{"compound": "GaSBr", "system": "2D sheet", "method": "PBE", "calculated smallest direct gap [eV]": 1.591}
{"compound": "rhombohedral ordered Sc0.5In0.5N", "space_group": "R-3m, #166", "method": "PBE0", "calculated smallest direct gap [eV]": 4.445}
{"compound": "trigonal ordered GaTe0.25Se0.625S0.125", "space_group": "P3m1, #156", "system": "-0.5% [11-20] uniaxial strain", "method": "HSE06@PBE", "calculated smallest direct gap [eV]": 0.988}
{"compound": "Ba4Hf3ZrO10S2", "space_group": "P4mm", "method": "PBE", "calculated smallest direct gap [eV]": 2.306}
{"compound": "monoclinic InGa5N6", "space_group": "Cm, #8", "method": "HSE06@PBE", "calculated smallest direct gap [eV]": 2.219}
{"compound": "anatase hafnium dioxide", "method": "r2SCAN", "calculated smallest direct gap [eV]": 5.226, "expt.": "HfO2 (monoclinic, P21/c): smallest direct gap 5.61 eV (powder, 300 K, diffuse reflectance)"}
{"compound": "cubic GaN (gallium mononitride)", "space_group": "Fm-3m, #225", "system": "using the AlN cell parameters", "method": "HSE03", "calculated smallest direct gap [eV]": 5.813, "expt.": "unstrained GaN (2H, P63mc): band gap 3.39 eV (300 K)"}
{"compound": "hexagonal cadmium(II) telluride", "system": "-1% biaxial strain parallel to (0001)", "method": "HSE06@PBE", "calculated smallest direct gap [eV]": 1.291, "expt.": "CdTe (P63mc): band gap 1.47 eV (film, UV-Vis absorption)"}